First-principles data

[GGA-PBEsol] kappa-carbide AlCCo3: V/N = 10.0 A^3/atom
[LDA] NiCl2 (nickel(II) chloride) (#225), at 3 GPa (remark: doubtful: it includes the strain energy of another functional's geometry): enthalpy with the R-3m phase taken as zero = 522.2 meV per atom
[GGA-PBE] Hf2LaNaO6 (#38), started as Cm: ρ_calc = 7.329 g cm⁻³, average nearest-neighbor distance = 2.141 angstrom, unit-cell edge length a = 8.278 angstrom, b-axis length = 5.768 angstrom, c = 5.835 angstrom, shortest interatomic distance involving Hf = 2.033 angstrom
[HSE] cinnabar-type mercuric telluride: calculated lowest direct bandgap = 1.211 eV; vs experiment: HgTe (F-43m): band gap 0.0 eV (300 K)
[LDA] AsIn2N (#160): electronic DOS in a window of about ±0.2 eV centered on the Fermi energy = 0.147 states/eV per atom
[HSE] wurtzite beryllium selenide: calculated lowest direct bandgap = 4.993 eV; vs experiment: BeSe (zincblende, F-43m): smallest direct gap 5.5 eV (direct gap at zone centre)
[r²SCAN] spinel LiO4Ti2 (#227): calculated energy band gap = 0.00 eV
[Tersoff (force field)] GeSi (#44), -0.75% biaxial strain in the (100) plane: strain energy = 1.474 meV per atom, average in-plane stress (tensile positive) = -1.480 GPa
[PET-OMat-S (machine-learned potential)] Co2NiSi6 (P-3m1): V/N = 12.9 A^3/atom
[MACE-MPA-0 (machine-learned potential)] CoFeNi (#44), +2% uniaxial strain along [100]: strain energy = 2.313 meV per atom, stress along the uniaxial loading direction (positive for tension) = 3.151 GPa
[r²SCAN] tetragonal BTO (#99), +2% biaxial strain in the (001) plane: V/N = 13.3 A^3/atom; vs experiment: unstrained BaTiO3 (P4mm): volume 12.85 Å³/atom (diffraction)
[LDA] Ba2HfO6Ru (#123), -1.6% biaxial strain in the (001) plane (remark: not the ground state): electronic DOS in a window of about ±0.2 eV centered on the Fermi energy = 0.431 states/eV per atom, maximum site-projected spin moment = 0.014 Bohr magnetons
[SevenNet-l3i5 (machine-learned potential)] AlNbO4 (aluminium niobate) (#115) (remark: without LO-TO splitting): highest optical phonon frequency at Γ = 671 1/cm
[HSE06@PBE] S3SeZr2, nanosheet: IP = 6.50 eV
[LAK] B2Ga3N5 (#119), +1.5% shear strain between [001] and [110]: m_e* = 0.33 m_0
[rVV10] FeBr3 (R-3), +2.4% biaxial strain in the (0001) plane: V/N = 28.0 A^3/atom
[GGA-PBE] CoFe2Mn (#166), -2% uniaxial strain along [11-20] (remark: doubtful): electronic DOS in a window of about ±0.2 eV centered on the Fermi energy = 1.339 states/eV per atom, average Fermi velocity = 2.800 10⁵ m/s, spin polarization near the Fermi level = -12.26 %, maximum site-projected spin moment = 1.768 Bohr magnetons, strain energy = 3.365 meV per atom, stress along the uniaxial loading direction (positive for tension) = -5.199 GPa
[PET-MAD-S 1.6 (machine-learned potential)] PdSe (palladium(II) selenide) (#194): formation enthalpy = -0.30 eV/atom
[GGA-PBEsol] Mo2GaC MAX phase (P63/mmc), -2.4% uniaxial strain along [1-100]: V/N = 12.9 A^3/atom
[LDA] Ag3Li (#65): ρ_calc = 8.860 g cm⁻³, average nearest-neighbor distance = 2.790 angstrom, unit-cell edge length a = 5.593 angstrom, b-axis length = 7.817 angstrom, c = 2.834 angstrom, mean Li-site bond distance (CN = 12) = 2.798 angstrom
[GGA-PBE] NbO4Ta (#31): electronic DOS in a window of about ±0.4 eV centered on the Fermi energy = 0.446 states/eV per atom
[MACE-MPA-0 (machine-learned potential)] AlN6Sc5 (#146) (remark: doubtful): bulk modulus K = 160 GPa
[PET-MAD-S 1.6 (machine-learned potential)] Hg4STe3 (#115): V/N = 33.0 A^3/atom
[MACE-MPA-0+D3(BJ) (machine-learned potential)] Mo2O11V2 (#166): frequency of the lowest Γ-point optical mode (negative values denote imaginary frequencies) = -280.6 1/cm
[GGA-PBE] NaLiNb2O6 (R3): formation enthalpy = -2.54 eV/atom
[GGA-PBE] RbGeI3 (P21/m): reciprocal of the direction-averaged inverse hole effective mass = 1.003 m_0
[WC] MgNi2O3 (P-3m1): V/N = 9.2 A^3/atom
[GFN1-xTB (tight binding)] GeN4Si2 (#6): reciprocal of the direction-averaged inverse hole effective mass = 1.967 m_0
[GGA-PBEsol] O4TiW (#30), -0.8% uniaxial strain along [100]: unit-cell edge length a = 4.901 angstrom, b-axis length = 4.634 angstrom, c = 5.631 angstrom, ρ_calc = 7.678 g cm⁻³, average nearest-neighbor distance = 1.942 angstrom, minimum distance from O to its nearest neighbors = 1.927 angstrom
[GGA-PBE] NbMoO4 (Pmn21): calculated energy band gap = 0.00 eV
[optB88-vdW] MoReSe4 (P-6m2), at 3 GPa: electronic DOS in a window of about ±0.2 eV centered on the Fermi energy = 0.493 states/eV per atom
[GGA-PBE] GaInO6Zn3 (#160): V/N = 12.2 A^3/atom